First-principles data

Pt5Al3 [Pbam, No. 55] / revTPSS / density of states within about 0.4 eV of the Fermi energy 0.273 states/eV per atom
Pt2Se3Te [P3m1, No. 156], iron-for-platinum substitution (FePt) (next to 3 Se and 3 Te), 12.5% Fe substitution / LDA / density of states within about 0.4 eV of the Fermi energy 0.611 states/eV per atom / degree of spin polarisation around E_F -3.32 % / M_tot per cell 0.502 μ_B / maximum site-projected spin moment 0.769 μ_B
YCo5 [P6/mmm] / PBE / density of states within about 0.4 eV of the Fermi energy 1.427 states/eV per atom / degree of spin polarisation around E_F -67.67 % / maximum site-projected spin moment 1.473 μ_B; vs experiment: ordered moment 1.72 μB (for Co, polarized neutron diffraction)
α-CaGe2 / PBE / density of states within about 0.4 eV of the Fermi energy 0.117 states/eV per atom
WMo3Te8 [Pm, No. 6], antimony-for-tellurium substitution (SbTe) (site 1 of 8), 1 in every 16 substituted / vdW-DF2 / density of states within about 0.4 eV of the Fermi energy 0.354 states/eV per atom
Pt3Ge2 [Cmcm, No. 63] / PBE / density of states within about 0.4 eV of the Fermi energy 0.404 states/eV per atom
CoNi3Si8 [P4/mmm, No. 123], neutral cobalt vacancy defect (VCo), 48-atom simulation cell / LDA / density of states within about 0.4 eV of the Fermi energy 0.256 states/eV per atom
HfTiSi2 [R-3m], V substituting for Ti, 1 in 8 / PBEsol / density of states within about 0.4 eV of the Fermi energy 0.321 states/eV per atom
In2Ga2As3Sb [R3m], neutral As vacancy (next to 3 Ga and 1 In), 32-atom cell / LDA (remark: doubtful) / density of states within about 0.4 eV of the Fermi energy 0.134 states/eV per atom
Ag3PtAu2 [C2, No. 5] / optB88-vdW / density of states within about 0.4 eV of the Fermi energy 0.312 states/eV per atom
HfNbSe4, bromine-for-selenium substitution (BrSe) (next to 1 Hf and 2 Nb) in a sheet, 12.5% Br substitution / WC (remark: doubtful: the cells may differ in a second way, such as a distortion that only some of them made, so their differences needn't come from the stated change) / density of states within about 0.4 eV of the Fermi energy 0.403 states/eV per atom
Ti2P [P31m], Sb substituting for P (site 2 of 2), 1 in 9 / LAK (remark: doubtful: the average over energy may be far from the value at the Fermi level itself, and can even change the other way) / density of states within about 0.4 eV of the Fermi energy 0.682 states/eV per atom
TaSnSe4 [P2/m, No. 10], gallium-for-tin substitution (GaSn), 1 in every 4 substituted / rev-vdW-DF2 / density of states within about 0.4 eV of the Fermi energy 0.346 states/eV per atom
TaRhTe4 [Pmn21] / PBE / density of states within about 0.4 eV of the Fermi energy 0.291 states/eV per atom
Sn4S5TeSe2 [Cm, No. 8], neutral sulfur vacancy defect (VS) (site 4 of 4), 24-atom simulation cell / PBEsol / density of states within about 0.4 eV of the Fermi energy 0.174 states/eV per atom
rhombohedral Ni3S2, chlorine-for-sulfur substitution (ClS), biaxial ε_∥ = -3% on (0001), 25% Cl / PBE / density of states within about 0.4 eV of the Fermi energy 0.649 states/eV per atom